Calculated properties

[EAM (force field)] W3Mo2 [Fmmm, No. 69], ε_[001] = -1.5%, uniaxial: atomic volume = 15.8 Å3/atom
[DFT-r2SCAN] YLu2Sc3Pd6 [Immm, No. 71], ε_[001] = -1%, uniaxial: atomic volume = 19.1 Å3/atom
[PET-OMat-S (machine-learned potential)] Mg4NiRhPt2Sb4 [I222, No. 23]: atomic volume = 20.1 Å3/atom
[PBE0] AgCuCdSiSe4 [I-4, No. 82]: atomic volume = 24.2 Å3/atom
[DFT-PBEsol] AuGaCl4 [I-4, No. 82]: atomic volume = 27.2 Å3/atom
[PBE+U] CsMn2F5 [Imma]: atomic volume = 18.6 Å3/atom
[DFT-PBEsol] Mn2ZnGa [P4/mmm, No. 123]: atomic volume = 12.7 Å3/atom
[DFT-PBEsol] BaPd2Zn [Pmmn, No. 59]: atomic volume = 22.6 Å3/atom
[PET-OMat-S (machine-learned potential)] Sc4Y3Te [Cmmm, No. 65]: atomic volume = 29.7 Å3/atom
[DFT-HSE06] rhombohedral BaBiO3 [R-3]: atomic volume = 16.4 Å3/atom; vs experiment: volume = 16.58 Å³/atom (diffraction)
[PET-OMat-S (machine-learned potential)] Pb2Hf2ZrO8 [C2/m]: atomic volume = 16.3 Å3/atom
[DFT-PBEsol] M-type lutetium tantalate [C2/c, No. 15], biaxially strained by -1% in the (100) plane: atomic volume = 11.6 Å3/atom; vs experiment: unstrained LuTaO4 (P2/c): volume = 11.92 Å³/atom (diffraction)
[DFT-HSE06] SRO [I4/mcm, No. 140]: atomic volume = 11.9 Å3/atom; vs experiment: SrRuO3 (Pnma): volume = 12.08 Å³/atom (diffraction)
[DFT-r2SCAN] Sn4S3Te [Cmmm, No. 65], at 6 GPa: atomic volume = 24.1 Å3/atom
[DFT-PBEsol] Ba9Ge4O [I4/m], +0.5% uniaxial strain along [001]: atomic volume = 35.0 Å3/atom
[SCAN+rVV10] HfTi2P4 [Immm, No. 71]: atomic volume = 15.4 Å3/atom
[DFT-HSE06] barium tungstate [I4_1/amd, No. 141]: atomic volume = 19.4 Å3/atom
[r2SCAN+rVV10] PtZrSe3Te [Pm], -1.5% uniaxial strain along [001]: atomic volume = 24.3 Å3/atom
[OFR2] Rb2CaF2I2 [I4/mmm]: atomic volume = 28.2 Å3/atom
[SevenNet-l3i5 (machine-learned potential)] Lu2NBi [P4/nmm]: atomic volume = 21.9 Å3/atom
[BEEF-vdW] Co5Ge [Cmmm, No. 65]: atomic volume = 11.4 Å3/atom
[DFT-PBEsol] NiVO4 [C2/m, No. 12], ε_[010] = +3%, uniaxial (remark: doubtful): atomic volume = 10.8 Å3/atom
[PET-OMat-S (machine-learned potential)] yttrium ruthenate [Fd-3m, No. 227], ε_[001] = -0.5%, uniaxial: atomic volume = 12.1 Å3/atom
[DFT-HSE06] Ta2MnPd9 [I4/mmm, No. 139], ε_[100] = +1.2%, uniaxial (remark: not the ground state): atomic volume = 15.2 Å3/atom